ordered RbAuSe0.25S0.75 in #44 by GGA-PBEsol -> vL (polycrystal) 1.995 km s⁻¹, polycrystalline transverse sound velocity 1.072 km s⁻¹, ΘD (elastic) 114.7 K
L12 VIr3, uniaxial strain ∥ [001]: +1.5% by GGA-PBEsol -> average volume per atom 13.7 Å³ per atom; vs experiment: unstrained VIr3 (Pm-3m): volume 13.83 Å³/atom (diffraction)
blue gold (AuIn2) by PET-OMAD-S (machine-learned potential) (remark: without LO-TO splitting) -> highest Γ-point phonon frequency 117 cm⁻¹
HfZr4TiN6 in P4mm by OFR2 -> D(E) averaged from about 0.4 eV below to about 0.4 eV above EF 0.358 states/eV per atom
AgHg2BSe4 in #82, +0.8% biaxial strain parallel to (001) by optPBE-vdW -> average volume per atom 25.5 Å³ per atom
H6O2ICl in #160 by PET-MAD-S 1.6+D3(BJ) (machine-learned potential) (remark: without LO-TO splitting) -> highest Γ-point phonon frequency 3014 cm⁻¹
PoAlGaSe4 in #82 by GGA-PBEsol -> ΘD (elastic) 209.4 K
Ga2Te3 in I41md, +0.75% biaxial strain in the (001) plane by r²SCAN -> static dielectric constant ε0 9.3
K2PdO3 in #12 by r²SCAN (remark: doubtful) -> static dielectric constant ε0 17.0
PtMn in #221 by HSE (remark: not the ground state) -> average volume per atom 15.4 Å³ per atom; vs experiment: PtMn (P4/mmm): volume 13.79 Å³/atom (diffraction)
Ga6NP5 in #25 by LDA -> average volume per atom 18.1 Å³ per atom
HfO2 in Pca21 by GGA-PBEsol (remark: without LO-TO splitting) -> highest Γ-point phonon frequency 736 cm⁻¹; vs experiment: HfO2 (monoclinic, P21/c): highest zone-centre phonon 774 cm⁻¹ (highest Raman-active mode, Raman spectroscopy)
KInS in Cmcm by HSE -> enthalpy of formation -0.86 eV atom⁻¹
Ti3Zn2Al in #123 by r²SCAN -> 300 K lattice-scattering resistivity in the basal plane 25.31 μΩ·cm, c-axis resistivity due to electron-phonon scattering at 300 K 48.06 μΩ·cm, total EPC strength λ 0.448, electron mean free path at 300 K 4.234 nm
Ba2Ag in #139 by BLYP (remark: doubtful: it relaxed to a cell whose proportions differ from the given one's by over 8%) -> C13 15.93 GPa, C33 32.29 GPa, C44 10.26 GPa, Hill-averaged Poisson ratio 0.313, vL (polycrystal) 2.651 km s⁻¹, polycrystalline transverse sound velocity 1.383 km s⁻¹
SnGe2Se6 in C2/c by MACE-MPA-0+D3(BJ) (machine-learned potential) -> Hill shear modulus 14.47 GPa, isotropic Young's modulus in the Voigt–Reuss–Hill (VRH) scheme 36.41 GPa, Hill-averaged Poisson ratio 0.258, vL (polycrystal) 2.971 km s⁻¹, polycrystalline transverse sound velocity 1.696 km s⁻¹, ΘD (elastic) 186.9 K
Mg2GeZn2O5 in R3m by MACE-MPA-0 (machine-learned potential) -> average volume per atom 13.1 Å³ per atom
ordered GaP0.25As0.5Sb0.25 in #160 by PET-OMat-S (machine-learned potential) (remark: without LO-TO splitting) -> highest Γ-point phonon frequency 336 cm⁻¹
ordered Cs0.75Rb0.25I in #65 by LDA -> directionally averaged hole effective mass (harmonic mean) 1.123 m_e
SrPbCl4 in #123 by LDA -> softest optical mode frequency at q = 0 (negative if unstable) 55.51 cm⁻¹, average electronic part of the relative permittivity 3.997, long-wavelength refractive index n∞ averaged over polarisation directions 1.999, extraordinary minus ordinary refractive index -0.031
Ba2CaSe3 in #164 by GGA-PBEsol -> average volume per atom 31.7 Å³ per atom
VTe2 in #164 by LDA (remark: doubtful; without LO-TO splitting) -> highest Γ-point phonon frequency 292 cm⁻¹
Sr2Ag2AsPO8 in #38 by SOGGA11 (remark: doubtful: it includes the strain energy of another functional's geometry) -> enthalpy of formation -1.58 eV atom⁻¹
RbBaSrTlI6 in R3 by PET-OMAD-S+D3(BJ) (machine-learned potential) (remark: doubtful: it relaxed to a cell whose proportions differ from the given one's by over 8%) -> average volume per atom 45.5 Å³ per atom